We ran PBEsol on Pb5CoGd in P4/mmm, tetragonal (under biaxial strain of +1% in the (001) plane) and found that its net magnetic moment is 1.11 μB/atom.
When AlAu3Mn in P21/m, monoclinic is calculated with HISS, the net magnetic moment is 0.90 μB/atom.
When Co3AuNi4 in Cm is calculated with PBEsol, the net magnetic moment is 0.96 μB/atom.
We ran PBEsol on VNa2S2F in C2/m, monoclinic (at a pressure of 4 GPa) and found that its net magnetic moment is 0.00 μB/atom.
When Ir3Fe2 in C2/m, monoclinic (UUD spin structure) is calculated with TM, the net magnetic moment is 0.26 μB/atom.
We ran mBJ on BeMnO2 in I-42d (remark: not the ground state) and found that its net magnetic moment is 1.25 μB/atom.
We ran r²SCAN on FePt3Pd12 in P4/mmm (at 10 GPa) and found that its net magnetic moment is 0.49 μB/atom.
When Fe2PbCl6 in P-31m, trigonal (constrained to the PbMn2Cl6 lattice) is calculated with HSE06, the net magnetic moment is 0.89 μB/atom.
We ran PBEsol on L12 Pt3Fe in Pm-3m, cubic (+1.6% [111] uniaxial strain, lateral dimensions fixed) (remark: not the ground state) and found that its net magnetic moment is 1.07 μB/atom. Measurements on unstrained Fe0.25Pt0.75 (alloy, Fm-3m) find a saturation moment per atom of 0.94 μB (4.2 K, magnetization).
We ran r²SCAN on Ba2MnSeO6 in P4/mmm (on the lattice of Ba2MnTeO6) and found that its net magnetic moment is 0.36 μB/atom.
When CaCoF5 in Immm is calculated with LDA+U, the net magnetic moment is 0.00 μB/atom.
We ran TM on Fe3Ta2Zr in P4/mmm, tetragonal (ferromagnetic) and found that its net magnetic moment is 0.34 μB/atom.
When PdPt4FeSb in P4/mmm, tetragonal is calculated with r²SCAN, the net magnetic moment is 0.00 μB/atom.
When FePtPdCu in I-4m2 is calculated with vdW-DF2, the net magnetic moment is 0.95 μB/atom.
We ran revTPSS on InFe2 in P-3m1, trigonal and found that its net magnetic moment is 1.65 μB/atom.
We ran r²SCAN on KGeVCl6 in C2, monoclinic (FM configuration) and found that its net magnetic moment is 0.22 μB/atom.
We ran PBEsol+SOC on vanadium dioxide (VO2) in C2/m, monoclinic and found that its net magnetic moment is 0.33 μB/atom.
When Ga4Mo3Mn in P4/mmm, tetragonal is calculated with rMS-RPBEl (remark: not the ground state), the net magnetic moment is 0.46 μB/atom.
We ran PBEsol on V3MnGa2C2 in P3m1 and found that its net magnetic moment is 0.21 μB/atom.
When VTi2ScO6 in R3, rhombohedral (R3 ordered phase, 88% dissimilar pairs) is calculated with r²SCAN, the net magnetic moment is 0.40 μB/atom.
When TlOsBr6 in R-3m, rhombohedral (+1.5% [11-20] uniaxial strain, lateral dimensions fixed) is calculated with PBEsol, the net magnetic moment is 0.00 μB/atom.
We ran r²SCAN on GaAlNi12Fe2 in I4/mmm, tetragonal and found that its net magnetic moment is 0.77 μB/atom.
We ran PBEsol on Co8Fe4AlSi3 in Pm-3m (-3% biaxial strain in the (001) plane) and found that its net magnetic moment is 1.22 μB/atom.
When Ga6Cr6Mn in Immm, orthorhombic is calculated with WC, the net magnetic moment is 0.32 μB/atom.